Simulation summary

With DFT (LDA), we obtain for hcp Ag in P6<sub>3</sub>/mmc, no. 194 (hexagonal close-packed starting structure) a longitudinal speed of sound in a polycrystal of 4.125 km/s, a transverse speed of sound in a polycrystal of 1.890 km/s and an elastic Debye temperature of 250.0 K. In experiments on Ag (Fm-3m), the longitudinal speed of sound is 3.6 km/s (isotropic), the transverse speed of sound is 1660 m/s and the Debye temperature is 225 K (compiled low-temperature limit). Calculations on CdSe in Fm-3m, no. 225 (NaCl-type starting structure) with revPBE+D3(BJ) yield a longitudinal speed of sound in a polycrystal of 4.019 km/s, a transverse speed of sound in a polycrystal of 2.150 km/s and an elastic Debye temperature of 253.7 K. Experimentally, CdSe (P63mc) has a longitudinal speed of sound of 3.68 km/s (polycrystal, 295 K, ultrasonic pulse-echo), a transverse speed of sound of 1.622 km/s (polycrystal, 295 K, ultrasonic pulse-echo) and a Debye temperature of 181 K. Calculations on TiNiSi in F-43m with PET-OMat-S (machine-learned potential) yield a longitudinal speed of sound in a polycrystal of 7.097 km/s, a transverse speed of sound in a polycrystal of 4.186 km/s and an elastic Debye temperature of 566.8 K. With GFN1-xTB (tight binding), we obtain for 6H-GeC (initial structure: P63mc, variant 1) a longitudinal speed of sound in a polycrystal of 7.340 km/s, a transverse speed of sound in a polycrystal of 4.386 km/s and an elastic Debye temperature of 623.9 K. With DFT (LDA), we obtain for S in Pm-3m, no. 221 (remark: doubtful) a longitudinal speed of sound in a polycrystal of 6.249 km/s, a transverse speed of sound in a polycrystal of 2.435 km/s and an elastic Debye temperature of 324.5 K. In the lab, S (Fddd) shows a Debye temperature of 165 K (for 0 to 10 K). Calculations on Ti in Fm-3m, no. 225 with GFN1-xTB (tight binding) yield a longitudinal speed of sound in a polycrystal of 7.366 km/s, a transverse speed of sound in a polycrystal of 3.768 km/s and an elastic Debye temperature of 476.7 K. Measurements on Ti (P63/mmc) find a longitudinal speed of sound of 6130 m/s (293 K), a transverse speed of sound of 3.1 km/s and a Debye temperature of 430 K (approximate). With CHGNet 0.3.0 (machine-learned potential), we obtain for β-MgPd3 in Pm-3m a longitudinal speed of sound in a polycrystal of 4.152 km/s, a transverse speed of sound in a polycrystal of 1.614 km/s and an elastic Debye temperature of 217.6 K. With MACE-MPA-0 (machine-learned potential), we obtain for V6RuGe in Pm-3 a longitudinal speed of sound in a polycrystal of 6.402 km/s, a transverse speed of sound in a polycrystal of 3.370 km/s and an elastic Debye temperature of 474.3 K. Calculations on AlAgCs<sub>2</sub>Br<sub>6</sub> in Fm-3m, no. 225 with PET-OMat-S (machine-learned potential) yield a longitudinal speed of sound in a polycrystal of 2.579 km/s, a transverse speed of sound in a polycrystal of 1.143 km/s and an elastic Debye temperature of 120.2 K. Calculations on Mn<sub>2</sub>SiO<sub>4</sub> in Fd-3m, no. 227 with rigid-ion Morse (force field) (remark: not the ground state) yield a longitudinal speed of sound in a polycrystal of 7.550 km/s, a transverse speed of sound in a polycrystal of 4.218 km/s and an elastic Debye temperature of 637.2 K. Measurements on Mn2SiO4 (Pnma) find a Debye temperature of 533 K (single crystal, from elastic constants, mean sound speed from measured single-crystal elastic constants). Measurements on Mn2SiO4 (olivine, Pnma) find a longitudinal speed of sound of 6.988 km/s (single crystal, 298 K, Hill average of single-crystal constants, resonance) and a transverse speed of sound of 3.636 km/s (single crystal, 298 K, Hill average of single-crystal constants, resonance). With PET-OMat-S (machine-learned potential), we obtain for Al<sub>2</sub>FeLaO<sub>6</sub> in Fm-3m, no. 225 (remark: not the ground state) a longitudinal speed of sound in a polycrystal of 7.265 km/s, a transverse speed of sound in a polycrystal of 3.953 km/s and an elastic Debye temperature of 598.8 K. With DFT (r2SCAN), we obtain for δ-NbN a longitudinal speed of sound in a polycrystal of 7.819 km/s, a transverse speed of sound in a polycrystal of 4.044 km/s and an elastic Debye temperature of 611.2 K. Experimentally, NbN (Fm-3m) has a Debye temperature of 363 K (calorimetric, heat capacity). Experimentally, NbN (hexagonal epsilon-NbN, P63/mmc) has a longitudinal speed of sound of 8.77 km/s (ceramic, 300 K, ultrasonic interferometry) and a transverse speed of sound of 4.91 km/s (ceramic, 300 K, ultrasonic interferometry). Calculations on antiperovskite TlTi<sub>3</sub>N with PET-OMat-S (machine-learned potential) yield a longitudinal speed of sound in a polycrystal of 4.816 km/s, a transverse speed of sound in a polycrystal of 2.143 km/s and an elastic Debye temperature of 292.2 K. With r²SCAN+rVV10, we obtain for zinc-blende HgSe a longitudinal speed of sound in a polycrystal of 2.962 km/s, a transverse speed of sound in a polycrystal of 1.252 km/s and an elastic Debye temperature of 137.2 K. Experimentally, it has a Debye temperature of 152 K (zinc blende, from elastic constants). Calculations on GaSb in F-43m, no. 216 (keeping the InSb lattice) with DFT (r2SCAN) yield a longitudinal speed of sound in a polycrystal of 3.288 km/s, a transverse speed of sound in a polycrystal of 2.307 km/s and an elastic Debye temperature of 227.4 K. Experimentally, unstrained GaSb (sphalerite, F-43m) has a Debye temperature of 265.5 K (from elastic constants, from elastic moduli, at 0 K). Calculations on pyrochlore Lu2Hf2O7 in Fd-3m with SevenNet-0 (machine-learned potential) yield a longitudinal speed of sound in a polycrystal of 5.620 km/s, a transverse speed of sound in a polycrystal of 3.120 km/s and an elastic Debye temperature of 442.9 K. Calculations on L12 Ag<sub>3</sub>Au in Pm-3m, no. 221 with PET-OMat-S (machine-learned potential) yield a longitudinal speed of sound in a polycrystal of 3.246 km/s, a transverse speed of sound in a polycrystal of 1.390 km/s and an elastic Debye temperature of 179.1 K. With PET-OMat-S (machine-learned potential), we obtain for Ni4N in Pm-3m a longitudinal speed of sound in a polycrystal of 5.979 km/s, a transverse speed of sound in a polycrystal of 2.825 km/s and an elastic Debye temperature of 434.8 K. With DFT (PBEsol), we obtain for TaP in Fm-3m, no. 225 a longitudinal speed of sound in a polycrystal of 5.291 km/s, a transverse speed of sound in a polycrystal of 2.744 km/s and an elastic Debye temperature of 364.6 K. Calculations on GaP in F-43m, no. 216 (keeping the InP lattice) with GFN1-xTB (tight binding) yield a longitudinal speed of sound in a polycrystal of 4.632 km/s, a transverse speed of sound in a polycrystal of 2.996 km/s and an elastic Debye temperature of 327.7 K. In the lab, unstrained GaP (zincblende, F-43m) shows a Debye temperature of 445 K. Calculations on B1 TiC with GFN1-xTB (tight binding) yield a longitudinal speed of sound in a polycrystal of 9.515 km/s, a transverse speed of sound in a polycrystal of 5.254 km/s and an elastic Debye temperature of 814.5 K. When it is measured, the longitudinal speed of sound is 10.09 km/s (ceramic, 96% dense, pulse-echo ultrasonic), the transverse speed of sound is 6.1 km/s (ceramic, 96% dense, pulse-echo ultrasonic) and the Debye temperature is 940 K (from elastic constants, per gram-atom basis, average or preferred value). With PET-OMat-S (machine-learned potential), we obtain for FeVP in F-43m, no. 216 a longitudinal speed of sound in a polycrystal of 7.795 km/s, a transverse speed of sound in a polycrystal of 4.479 km/s and an elastic Debye temperature of 636.1 K. Calculations on inverse perovskite PbSr<sub>3</sub>O with SevenNet-l3i5 (machine-learned potential) yield a longitudinal speed of sound in a polycrystal of 3.227 km/s, a transverse speed of sound in a polycrystal of 1.865 km/s and an elastic Debye temperature of 201.9 K. With DFT (r2SCAN), we obtain for AuCu3-type ThSn3 in Pm-3m a longitudinal speed of sound in a polycrystal of 3.536 km/s, a transverse speed of sound in a polycrystal of 1.823 km/s and an elastic Debye temperature of 203.3 K.